Calculated properties

Cd₂Mg₂S₃Se in Pmm2, #25 (at a pressure of 1 GPa) was studied in HSE, where its theoretical direct gap Eg,dir equals 2.875 eV.
Within r²SCAN, α-quartz GeO₂ ([11̄00], [112̄0] shear strain component = +2.25%) is found to have a theoretical direct gap Eg,dir of 4.249 eV. Experimentally, unstrained GeO2 (hexagonal, quartz type, P3121) has a band gap of 6.6 eV.
Within optB88-vdW, SrIn2O4 in Pnma (+1.2% uniaxial strain along [001]) is found to have a theoretical direct gap Eg,dir of 2.005 eV. Measurements on unstrained SrIn2O4 (tunnel structure, Pnma) find a band gap of 3.6 eV.
AuCl₃Rb₄ in Pm3̄m, #221 was studied in r²SCAN, where its theoretical direct gap Eg,dir equals 4.054 eV.
LiO2Cl in Cmcm (at 2 GPa) was studied in HSE06+D3, where its theoretical direct gap Eg,dir equals 5.282 eV.
Within DD-RSH-CAM, BiCdF₈Sb in Cm, #8 (in the MgBiSbF₈ lattice) is found to have a theoretical direct gap Eg,dir of 7.756 eV.
Fe₂IKO₆ in R3, #146 was studied in PBEsol+SOC, where its theoretical direct gap Eg,dir equals 1.135 eV.
Ga₃In₃N₈Y₂ in P3m1, #156 (in the Sc₂In₃Ga₃N₈ lattice) was studied in HSE, where its theoretical direct gap Eg,dir equals 1.845 eV.
Na₂Nb₅O₁₆Ta in P1, #1 was studied in r²SCANh, where its theoretical direct gap Eg,dir equals 4.298 eV.
Within MVS, Al₄As₄CdS in R3m, #160 ((101̄0) plane strained biaxially by -0.5%) is found to have a theoretical direct gap Eg,dir of 2.709 eV.
tetragonal AgGaS₂ ((001) plane strained biaxially by -1.5%) was studied in HSE, where its theoretical direct gap Eg,dir equals 2.251 eV. In the lab, unstrained AgGaS2 (chalcopyrite, I-42d) shows a band gap of 2.64 eV (298 K, direct).
Cs₂SSb₂SeTe₂ in P1, #1 (in the Rb₂Sb₂STe₂Se lattice) was studied in r²SCAN+SOC, where its theoretical direct gap Eg,dir equals 1.434 eV.
Within HSE, MgTe in R3m, #160 is found to have a theoretical direct gap Eg,dir of 3.260 eV. In experiments on MgTe (F-43m), the band gap is 3.5 eV (quoted in the Experimental column of Table 1).
Al₄N₃P in Pm, #6 ((001) plane strained biaxially by +1.5%) was studied in HISS, where its theoretical direct gap Eg,dir equals 2.144 eV, its energy relative to the unstrained structure equals 5.552 meV atom⁻¹ and its mean biaxial stress (tension positive) equals 4.771 GPa.
ordered As₂Se₁.₅Te₁.₅ in Cm, #8 was studied in M06-HF, where its theoretical direct gap Eg,dir equals 4.284 eV.
Within HSE, OPb in I4/m, #87 ([100], [001] shear strain component = +1.2%) is found to have a theoretical direct gap Eg,dir of 2.385 eV. Experimentally, unstrained OPb (P4/nmm) has a smallest direct gap of 2.84 eV (300 K, optical absorption).
Within HSE, rhombohedral GaLaO₃ is found to have a theoretical direct gap Eg,dir of 5.605 eV. As measured, GaLaO3 (Pnma) has a band gap of 4.4 eV.
Within HISS, Mo₂SSe₂Te in Pm, #6 ((001) plane strained biaxially by -2%) is found to have a theoretical direct gap Eg,dir of 1.764 eV.
Within r²SCAN, InAl3AsSb3 in Cm (+2% biaxial strain in the (001) plane) is found to have a theoretical direct gap Eg,dir of 0.629 eV.
AgBaH₆Ir in F4̄3m, #216 (in the NaBaIrH₆ lattice) was studied in r²SCAN, where its theoretical direct gap Eg,dir equals 3.635 eV.
MgAl2SeS2Te in P1 was studied in HSE, where its theoretical direct gap Eg,dir equals 3.310 eV.
Within EV93, B₃Ca₅FO₉ in Cm, #8 (at a pressure of 8 GPa) is found to have a theoretical direct gap Eg,dir of 5.451 eV.
Within DD-r²SCANH, AlB₂N₃ in Cm, #8 (at a pressure of 8 GPa) is found to have a theoretical direct gap Eg,dir of 5.348 eV.
BBaFO₃Zn in P6̄, #174 was studied in HSE, where its theoretical direct gap Eg,dir equals 6.101 eV.